magnesium germanium nitride (MgGeN₂) (space group P3m1, No. 156) (under biaxial strain of +2% in the (0001) plane) was studied in hybrid DFT (HSE06), where its theoretical smallest direct gap equals 1.189 eV. As measured, MgGeN2 (Pna21) has a band gap of 4.28 eV (film, optical transmittance).